Simulation summary

Compound, Space group, Case, Theory, Remark, Result, experiment
In2CuAgS4(100) slab, #82, 5.6 Å slab, HSE, -, ionization energy 5.68 eV, -
Mg, R-3m, "(0001) surface, 5.2 Å film", GGA-PBEsol, -, work function 3.84 eV, "Mg (hcp, P63/mmc): work function 3.86 eV ((0001) face)"
Bi2ScSbSe2Te4, Pm, "sheet, 2 layers", LDA, -, computed band gap 0.74 eV, -
wurtzite cadmium sulfide, -, "Mn_{Cd}, 12.5% Mn doping", LDA, -, net spin moment of the cell 5 μB; largest spin moment on one atom 4.084 μB, -
AlInN2, R-3m, -, GGA-PBEsol, -, computed widest gap near the Fermi level 1.979 eV; computed gap between filled and empty levels 1.979 eV, "Al0.5In0.5N (alloy, wurtzite, P63mc): optical gap 2.56 eV (film, sputtered on sapphire, degenerate n-type 10^20-10^21 cm-3, Burstein-Moss shifted)"
NbSi2C3, #156, "Si_{Nb}^{0}, 24-atom simulation cell", BLYP, -, density of states within about 0.4 eV of the Fermi level 0.263 states/eV per atom, -
WMoS2Se2, -, nanosheet, r²SCAN, doubtful, ionization energy 6.10 eV, -
GeTe, Pnma, "(100) surface, 18.0 Å film", GGA-PBE, -, mean distance to the nearest neighbour 2.789 Å; distance between the film's outermost nuclei 15.34 Å; shortest distance between two atoms 2.761 Å, -
pyrite-type CdS2, -, "Br_{S}, 1 out of 16", PBE0, doubtful, computed widest gap near the Fermi level 1.819 eV; net spin moment of the cell 1 μB, -
Al3CuNiCo(010) slab, #38, 6.1 Å slab, r²SCAN, -, work function 4.75 eV, -
PdCo, -, "slab model of the (001) surface, roughly 9 Å in thickness, corresponding to a {311} face of the cubic parent", LDA, -, magnetic moment 1.11 μB per atom, -
PtTe, R-3m, "(11-20) surface, 4.0 Å film", GGA-PBEsol, -, mean distance to the nearest neighbour 2.484 Å; distance between the film's outermost nuclei 2.145 Å; shortest distance between two atoms 2.484 Å, -
Cu2InAlO4, P-3m1, "neutral O vacancy (next to 3 Al and 1 Cu), 32-atom cell, from the pure elements", GGA-PBE, -, formation energy 5.09 eV, -
IrAsI, #156, "nanosheet, 2 ML", PBE+D3(BJ), -, cleavage energy 0.83 J/m², -
NiAs-type chromium monotelluride(10-10) slab, #194, 10.5 Å slab, LDA, doubtful: it includes the strain energy of another functional's geometry, surface energy 0.76 J/m², -
In2SbI, P63mc, "sheet, 3 layers", PBE+D3(BJ), -, computed band gap 0.22 eV, -
fcc aluminum, -, -, MEAM (force field), -, volume 16.5 Å³ per atom, volume 16.41 Å³/atom (diffraction)
Al2Sc2GaYN6, #5, -, LDA, -, hole mass (harmonic mean over directions) 0.592 m_e, -
Sn2TiZrBa4O12, #139, -, LDA, doubtful: it includes the strain energy of another functional's geometry, formation energy -3.08 eV per atom, -
Ge2Si, #63, -, GGA-PBE, -, formation energy 0.03 eV per atom, -
silica, -, "slab model of the (110) surface, approx. thickness 12 Å, Se instead of the outermost O", GGA-PBE, -, work function 3.42 eV, -
trigonal lithium hexafluorozirconate, -, "Cu_{i}^{0}, 27-atom cell, μ_i = μ_i(pure element)", GGA-PBEsol, -, formation energy 4.94 eV, -
HgZnSe2, P3m1, "(11-20) surface, 6.2 Å film", LDA, -, computed smallest direct gap 1.401 eV, -
In5Al3N4P4, #8, -, GGA-PBE, -, density of states within about 0.4 eV of the Fermi level 0.087 states/eV per atom, -